Within PBE, the (100) surface of D022 NbPd3 (space group I4/mmm) (5.9 Å film) is found to have a theoretical band gap of 0.00 eV.
Within revPBE, a (110)-oriented Zn2AuNi2Ti surface (space group P4mm, #99) (slab thickness = 6.3 Å) is found to have a density of states within about 0.2 eV of the Fermi level of 0.638 states/eV per atom.
Within PBEsol, a (010)-oriented MoPAs surface (space group Cmc21, #36) (slab thickness = 11.6 Å) (remark: doubtful: it includes the strain energy of another functional's geometry) is found to have a surface energy of 1.25 J/m2.
NiCoTiSi2 (space group I-4m2, #119) was studied in PBE (remark: doubtful: it includes the strain energy of another functional's geometry), where its energy of formation equals -0.61 eV/atom.
Y substituting for Hf in AgHf2Sb3 (space group P-4m2) (1 in 8) was studied in PBEsol, where its substitution energy equals -0.79 eV.
TaC (space group P3m1, #156) was studied in PBE, where its lattice constant a equals 3.460 Å and its lattice constant c equals 13.58 Å.
The neutral Li vacancy (V_Li) in LiInO (space group Cmmm, #65) (24-atom supercell, -0.8% in-plane biaxial strain, (110)-oriented in the ordered crystal's frame, pure-element reservoirs) was studied in LDA, where its defect formation energy equals 3.14 eV.
In experiments on AlAs (F-43m), the band gap is 2.16 eV. Within LDA, zinc-blende AlAs (space group F-43m, #216) is found to have a theoretical widest gap near the Fermi level of 1.385 eV and a theoretical gap between filled and empty levels of 1.385 eV.